DFT results

Compound; Symmetry; System; Method; Remark; Calculated E_gap [eV]; expt.
Cs2SrMgBr6; Fm-3m; -; GW (G0W0@HSE06); -; 6.8; -
CdZn2STe2; I-4m2; under uniaxial strain of -1.5% in the [001] direction; r²SCAN; -; 1.4; -
Sc2YAlN4; P4mm; in the unit cell of Sc2InAlN4; HISS; -; 1.4; -
Al4NPAs2; Pm; -; GGA-PBEsol; -; 0.0; -
lithium metatantalate (LiTaO3); Pm-3m; -; r2SCAN+D3(BJ); -; 2.9; LiTaO3 (R3c): band gap 4.7 eV
MnP-type platinum monogermanide; -; (100) in-plane biaxial strain of +1.5%, no out-of-plane cell relaxation; GGA-PBEsol; -; 0.0; unstrained PtGe (Pnma): band gap 0 eV (a metal, no gap)
BaGeS2; Pm; -; HSEsol; -; 1.6; -
LuTaP2; P6_3/mmc; -; HISS; -; 0.0; -
Sr3Al2As4; C2/c; 0.5 GPa; HSE; -; 1.8; -
ordered Mg0.5Zn0.5Se; R3m; 3 GPa; DD-r2SCANH; -; 3.5; -
RuGe; Pnma; -; HISS; -; 0.0; RuGe (B20 cubic, P213): band gap 0.15 eV (ceramic, electrical resistivity)
Ba3LaO4; I4/mmm; -; GGA-PBEsol; -; 0.0; -
F; R-3m; at 4.5 GPa; RS-DDH; -; 8.8; -
Sr3BeN2O; P4/mmm; in the unit cell of Ca3BeN2O; r²SCAN; -; 1.2; -
YCoAl2; Cmcm; -; HISS; -; 0.0; -
LuCo; P2_1/m; -; HSE; doubtful: it relaxed to a cell whose proportions differ from the given one's by over 8%; 0.0; -
Cd5S2Se3; R-3m; -; BLYP; -; 0.0; -
Cu2SiO4; I-42d; (001) in-plane biaxial strain of +1.6%, no out-of-plane cell relaxation; HSE03; doubtful; 2.3; -
LiPbP; P4/nmm; -; HSE12; -; 0.7; -
VHf2NbC4; Cmmm; in the unit cell of VTa2NbC4; HSE12s; -; 0.0; -
β-W-type Nb3In; -; -1% biaxial strain parallel to (110); HSE; -; 0.0; unstrained Nb3In (Pm-3n): band gap 0 eV (a metal, no gap)
K3Sb; P63/mmc; -; HSE06@PBE; -; 1.0; band gap 1.1 eV (α)
CuIn4Sb4S; R3m; in the unit cell of CdIn4Sb4S; HSE; -; 0.0; -
CuBS2; P2_1; -; evGW0@PBEsol; -; 1.6; CuBS2 (I-42d): band gap 3.61 eV (powder, UV-Vis diffuse reflectance)
Cd5Sn3Se8; R-3m; +3% biaxial strain in the (0001) plane, other dimensions held; r²SCAN; -; 0.0; -
ordered AlTe0.5Se0.5; R3m; -; evGW@r2SCAN; -; 2.1; -
Zr3S2Se4; P-3m1; -; PBE0; -; 1.7; -
Na2CuGaF6; C2/m; -; HSE; -; 4.3; -
BaMgPd2; R-3m; -; HSE; -; 0.0; -
BeCN2; I-4m2; (001) in-plane biaxial strain of +4.5%, no out-of-plane cell relaxation; HSE; -; 5.2; -
TaRuIrRh; Pmmm; in the unit cell of TaRuIrCo; HSE; -; 0.0; -
Mg3Y3AgSi2; P-62m; -; LDA; -; 0.0; -